Simulation summary

Experiment gives Sb2Se3 (orthorhombic, Pbnm setting, Pnma) an ionisation energy of 5.13 eV ((100) face, XPS valence band edge and secondary electron cut-off). r²SCAN+D3(BJ) gives a nanosheet of rhombohedral Sb₂Se₃ (3-layer) an ionization energy of 5.3 eV.
LDA predicts that the (100) surface of In2GaAs3 in I-4m2 (4.2 Å film) (remark: doubtful: it includes the strain energy of another functional's geometry) has an E_surf of 0.6 J m⁻².
BLYP+D3(BJ) gives a nanosheet of BiSbSeTe₂ in C2/m, monoclinic (2-layer) an E_vac − E_CBM of 4.1 eV.
PBE predicts that a slab model of the (110) surface of MgSiN₂ (thickness: approx. 10 Å, indexing: ordered cell, substitution: Be for outermost Mg) has a computed direct band gap of 2.863 eV.
PBE+D3(BJ) gives the v(S)⁰ defect (site 3 of 3) in NbWS₃Se in P3m1, trigonal (in-plane strain: +2% biaxial, plane: (0001), cell size: 24 atoms, μi = μi(pure element)) a formation energy E_f of 4.1 eV.
r2SCAN predicts that Ga6AsP2Sb3 in P31m has a density ρ of 5.128 g/cm³, a mean nearest-neighbour distance of 2.457 Å, a unit-cell edge length a of 7.115 Å, a unit-cell parameter c of 6.798 Å, an average distance between As and its 4 nearest neighbours of 2.525 Å and an average distance between P and its 4 nearest neighbours of 2.432 Å.
PBE gives AgCdSb in F-43m, cubic a unit-cell edge length a of 6.688 Å, a density ρ of 7.595 g/cm³, a mean nearest-neighbour distance of 2.896 Å and an average distance between Ag and its 8 nearest neighbours of 2.896 Å.
PBE predicts that Na₃ClI₂ (11-20) in P-3m1, trigonal (6.6 Å thick) has an E_surf of 0.2 J m⁻².
PBE gives GaP₃O₉ in Cc, monoclinic an electron effective mass of 0.57 mₑ.
In the lab, Cd (P63/mmc) shows a work function of 4.22 eV (polycrystal or average over low-index faces). r²SCAN+rVV10 gives Cd (100) in I4/mmm, tetragonal (13.4 Å thick) a vacuum work function of 4.0 eV.
LDA gives rutile HfO₂ (110) (6.8 Å thick) an E_surf of 1.1 J m⁻².
PET-MAD-S 1.6 (machine-learned potential) predicts that Ge₃Sn₃P₆N₂ in P-6, hexagonal has a bulk modulus B0 of 46 GPa.
PET-OMAD-S (machine-learned potential) predicts that the v(Ba)⁰ defect in BaPtSi₃ in I4mm, tetragonal (vs. pure elements, 25 atoms/cell) has a formation energy E_f of 3.4 eV.
RPBE predicts that a nanosheet of W₂Te₃S (remark: doubtful) has an ionization energy of 4.5 eV.
PET-MAD-S 1.6 (machine-learned potential) predicts that Pt₂Ga₃ (0001) in P-3m1, trigonal (5.2 Å thick) has an E_surf of 1.2 J m⁻².
EAM (force field) gives FeCoPtNi in Pmmm, orthorhombic a Voigt–Reuss–Hill shear modulus of 51.72 GPa and an E_Hill of 142.0 GPa.
PBEsol gives BaPd2PAs in P4mm a bulk modulus B0 of 69 GPa.
PBE gives Ge₃Si₆C (010) in Cm, monoclinic (7.5 Å thick) (remark: doubtful: it includes the strain energy of another functional's geometry) an E_surf of 1.3 J m⁻².
In experiments on BiFeO3 (R3c), the density is 8.37 g/cm³ and a = 5.58, c = 13.857 Å (powder X-ray diffraction). PBE gives rhombohedral BiFeO₃ in R3c, rhombohedral (remark: not the ground state) a density ρ of 8.419 g/cm³, a mean nearest-neighbour distance of 2.058 Å, a unit-cell edge length a of 5.560 Å, a unit-cell parameter c of 13.83 Å and an average distance between Fe and its 6 nearest neighbours of 2.016 Å.
PBEsol gives Cs3Cu2AuZr3N6 in C222 an enthalpy of formation of -0.6 eV atom⁻¹.
PBE+D3(BJ) gives the (11-20) surface of MgSiO3 in R3c (9.7 Å film) an E_vac − E_CBM of 2.7 eV.
PBEsol predicts that SnGeSb₂Te₅ (010) in Cm, monoclinic (6.1 Å thick) has a mean nearest-neighbour distance of 2.776 Å, an extent of the slab's atomic coordinates along the surface normal of 3.730 Å and a min. internuclear distance of 2.678 Å.
LDA gives the Cl(O) defect (site 1 of 2) in BaZrO₃ in I4/mcm, tetragonal (site fraction 1/18) (remark: doubtful: it includes the strain energy of another functional's geometry) a substitutional energy of 4.3 eV.
PBE gives a nanosheet of MoTe₂ a computed largest energy gap near the Fermi level of 1.186 eV and a computed electronic gap between occupied and empty levels of 1.186 eV.